{"compound": "rubidium tungstate", "space_group": "C2/m, monoclinic", "method": "PET-MAD-S 1.6+D3(BJ) (machine-learned potential)", "volume [Å³/atom]": 19.9, "observed": "volume 20.38 Å³/atom (diffraction)"}
{"compound": "rhodium metal", "space_group": "Fm-3m, cubic", "system": "pressurized to 10 GPa", "method": "r²SCAN", "volume [Å³/atom]": 13.5, "observed": "Rh (Fm-3m) at ambient pressure: volume 13.75 Å³/atom (diffraction)"}
{"compound": "KLaZr2Se6", "space_group": "P4/mmm, tetragonal", "method": "PET-OMat-S (machine-learned potential)", "volume [Å³/atom]": 28.7}
{"compound": "Mg2CdO3", "space_group": "Immm, orthorhombic", "system": "-3% biaxial strain parallel to (001)", "method": "optB88-vdW", "volume [Å³/atom]": 10.7}
{"compound": "matlockite (PbFCl)", "space_group": "P4/nmm", "method": "LDA", "volume [Å³/atom]": 18.9, "observed": "volume 20.31 Å³/atom (diffraction)"}
{"compound": "InPS4", "space_group": "I-4", "method": "PBEsol", "volume [Å³/atom]": 23.2, "observed": "volume 23.87 Å³/atom (diffraction)"}
{"compound": "ordered Si0.5Ge0.5", "space_group": "Cm, monoclinic", "system": "pressurized to 2 GPa", "method": "PBE", "volume [Å³/atom]": 22.4}
{"compound": "PbTiO2Se", "space_group": "P4/mmm, tetragonal", "method": "PBEsol", "volume [Å³/atom]": 16.2}
{"compound": "Ag5F3I2", "space_group": "Immm", "system": "at 3 GPa", "method": "PBE+D3(BJ)", "volume [Å³/atom]": 18.4}
{"compound": "Ga2InB3Sb6", "space_group": "R3, rhombohedral", "system": "pressurized to 3 GPa", "method": "rev-vdW-DF2", "volume [Å³/atom]": 22.4}
{"compound": "double perovskite barium indium tantalate", "method": "r²SCAN", "volume [Å³/atom]": 14.4}
{"compound": "MoW2S9", "space_group": "Cmmm, orthorhombic", "method": "PET-MAD-S 1.6 (machine-learned potential)", "volume [Å³/atom]": 27.3}